Calculated properties

Formula, Space group, Case, observed, Theory, Remark, Result
Rh5Pt, P-62m, -, -, LDA, -, mean density of states in a window of roughly ±0.2 eV centred on E_F 1.784 states/eV per atom
NiAg3Cu4, Pmm2, -, -, r2SCAN, -, mean density of states in a window of roughly ±0.2 eV centred on E_F 0.284 states/eV per atom
TiRuNi3Al3, Amm2, -1.6% [100] uniaxial strain, -, MS0, -, mean density of states in a window of roughly ±0.2 eV centred on E_F 0.628 states/eV per atom
CrB-type ScSi, Cmcm, at 4 GPa, -, HSE06, -, mean density of states in a window of roughly ±0.2 eV centred on E_F 0.368 states/eV per atom; Fermi velocity averaged over the Fermi surface 6.274 10⁵ m/s
Fe2ZnSi, P4/mmm, +4.5% [001] uniaxial strain, -, LDA, -, mean density of states in a window of roughly ±0.2 eV centred on E_F 1.012 states/eV per atom; Fermi velocity averaged over the Fermi surface 2.651 10⁵ m/s; spin polarization near the Fermi level -57.35 %; largest local spin magnetic moment μ_spin 0.688 μB; MAE (positive for easy axis) 0.038 meV/atom; magneto-crystalline anisotropy energy (MAE) per volume (positive values favour an easy axis) 0.549 MJ/m³
TiTaCo2Al4, Pmm2, ε_biax = -0.75% in the (010) plane, -, vdW-DF-C09, -, mean density of states in a window of roughly ±0.2 eV centred on E_F 0.386 states/eV per atom
Zr4RuAu, P4/mmm, -, -, LDA, -, mean density of states in a window of roughly ±0.2 eV centred on E_F 0.634 states/eV per atom
hcp Hf, P63/mmc, -, -, PBEsol, -, mean density of states in a window of roughly ±0.2 eV centred on E_F 0.809 states/eV per atom; Fermi velocity averaged over the Fermi surface 3.926 10⁵ m/s; energy relative to the R-3m phase -34.85 meV/atom
Sr2CuPd3P4, P-4m2, -, -, PBEsol, -, mean density of states in a window of roughly ±0.2 eV centred on E_F 0.345 states/eV per atom
CoPd2Zn, P4mm, ε_biax = +1.5% in the (001) plane, -, HSE06, -, mean density of states in a window of roughly ±0.2 eV centred on E_F 0.414 states/eV per atom; spin polarization near the Fermi level -42.62 %; largest local spin magnetic moment μ_spin 2.256 μB
Hg2ZnSb2, P3m1, +1% biaxial strain in the (0001) plane, -, LAK, -, mean density of states in a window of roughly ±0.2 eV centred on E_F 0.390 states/eV per atom
Ba2HfTaO6, P4/mmm, -, -, PBEsol, -, mean density of states in a window of roughly ±0.2 eV centred on E_F 0.226 states/eV per atom; G_VRH 97.86 GPa; E_VRH 249.4 GPa; single-crystal elastic constant C11 308.3 GPa; single-crystal elastic constant C12 153.4 GPa; single-crystal elastic constant C13 90.84 GPa
Ag3LaZr2, P4/mmm, -, -, BEEF-vdW, -, mean density of states in a window of roughly ±0.2 eV centred on E_F 1.298 states/eV per atom
MgZnGaAl2, I4mm, -, -, rMS-RPBEl, -, mean density of states in a window of roughly ±0.2 eV centred on E_F 0.239 states/eV per atom
Pd3Au2Ga2, C2/m, -1% [001] uniaxial strain, -, vdW-DF2, "doubtful: the cells may differ in a second way, such as a distortion that only some of them made, so their differences needn't come from the stated change", mean density of states in a window of roughly ±0.2 eV centred on E_F 0.347 states/eV per atom
Ta3B4, Immm, "+2.4% biaxial strain in the (001) plane, other dimensions held", -, SCAN+rVV10, -, mean density of states in a window of roughly ±0.2 eV centred on E_F 0.273 states/eV per atom; strain-induced change in total energy 25.68 meV/atom; mean in-plane normal stress in the tension-positive convention 16.02 GPa
MgLa3Ru, Pm-3m, ε_biax = +1% in the (001) plane, -, PBEsol, -, mean density of states in a window of roughly ±0.2 eV centred on E_F 0.948 states/eV per atom; strain-induced change in total energy 1.785 meV/atom; mean in-plane normal stress in the tension-positive convention 0.887 GPa
HfWMn4, F-43m, "under uniaxial strain of +4.5% in the [111] direction, other dimensions fixed", -, OFR2, "doubtful: the average over energy may be far from the value at the Fermi level itself, and can even change the other way", mean density of states in a window of roughly ±0.2 eV centred on E_F 1.628 states/eV per atom
Ir7Ni, Fm-3m, -1.5% [110] uniaxial strain, -, r2SCAN, -, mean density of states in a window of roughly ±0.2 eV centred on E_F 0.800 states/eV per atom; spin polarization near the Fermi level -8.89 %; largest local spin magnetic moment μ_spin 1.087 μB
La2Cu4GeSb3, P-4m2, -, -, PBEsol, doubtful, mean density of states in a window of roughly ±0.2 eV centred on E_F 0.253 states/eV per atom
CdScPdNi, F-43m, -, -, r2SCAN-L, -, mean density of states in a window of roughly ±0.2 eV centred on E_F 0.654 states/eV per atom; Fermi velocity averaged over the Fermi surface 5.302 10⁵ m/s
Ir2CuAl4, R-3m, ε_biax = +1% in the (0001) plane, -, PBEsol, -, mean density of states in a window of roughly ±0.2 eV centred on E_F 0.248 states/eV per atom; strain-induced change in total energy 3.128 meV/atom; mean in-plane normal stress in the tension-positive convention 3.515 GPa
Mo2ReSSe5, Cm, under 8 GPa, -, r2SCAN+D3(BJ), -, mean density of states in a window of roughly ±0.2 eV centred on E_F 0.395 states/eV per atom
HfCrAu6, P4/mmm, -, -, r2SCAN-L, not the ground state, mean density of states in a window of roughly ±0.2 eV centred on E_F 0.592 states/eV per atom; spin polarization near the Fermi level 0.76 %; largest local spin magnetic moment μ_spin 3.989 μB
Ir7RhNi2, P3m1, +1.5% [0001] uniaxial strain, -, r2SCAN, "doubtful: the average over energy may be far from the value at the Fermi level itself, and can even change the other way", mean density of states in a window of roughly ±0.2 eV centred on E_F 1.367 states/eV per atom
MnCo3, P63/mmc, in the unit cell of WCo3, "unstrained Co0.75Mn0.25 (alloy, Fm-3m): ordered moment = 0.6 μB (for Co, average moment)", HISS, "doubtful: a control may not isolate what it is meant to, or may not be quite as described", mean density of states in a window of roughly ±0.2 eV centred on E_F 0.159 states/eV per atom; spin polarization near the Fermi level 38.90 %; largest local spin magnetic moment μ_spin 4.107 μB
Sc2Ti2Ir3, R-3m, -, -, r2SCAN, -, mean density of states in a window of roughly ±0.2 eV centred on E_F 0.365 states/eV per atom
Cr2InC, R3m, -, -, r2SCAN, -, mean density of states in a window of roughly ±0.2 eV centred on E_F 0.828 states/eV per atom; Fermi velocity averaged over the Fermi surface 2.568 10⁵ m/s; G_VRH 109.6 GPa; E_VRH 273.1 GPa; single-crystal elastic constant C11 341.1 GPa; single-crystal elastic constant C12 107.0 GPa
Cu3NiTe4, P-43m, -, -, HSE06, -, mean density of states in a window of roughly ±0.2 eV centred on E_F 0.520 states/eV per atom
Y3NiZn2Al3, P-62m, -2% [0001] uniaxial strain, -, r2SCAN, -, mean density of states in a window of roughly ±0.2 eV centred on E_F 0.562 states/eV per atom; strain-induced change in total energy 1.184 meV/atom; stress along the uniaxial loading direction (positive for tension) -0.855 GPa
V4HfSiN2, P-6m2, -, -, r2SCAN, -, mean density of states in a window of roughly ±0.2 eV centred on E_F 0.763 states/eV per atom
Pt5Au, P4/mmm, -, -, r2SCAN+rVV10, -, mean density of states in a window of roughly ±0.2 eV centred on E_F 1.373 states/eV per atom